First-principles data

Be2WMoN4 in Pmn21 by r2SCAN meta-GGA => energy of formation -0.92 eV per atom
sperrylite (platinum diarsenide) by r2SCAN+rVV10 => energy of formation -0.60 eV per atom [experiment: formation enthalpy -176 kJ/mol (give or take 0.051, at 298 K, from decomposition pressures by torsion effusion)]
As2Se3 in C2/m by r2SCAN+rVV10 => energy of formation -0.12 eV per atom [experiment: As2Se3 (P21/c): formation enthalpy -85.9 kJ/mol (at 298 K, by fluorine combustion calorimetry)]
Sc2GeSe4 in Fd-3m by r2SCAN+rVV10 => energy of formation -1.39 eV per atom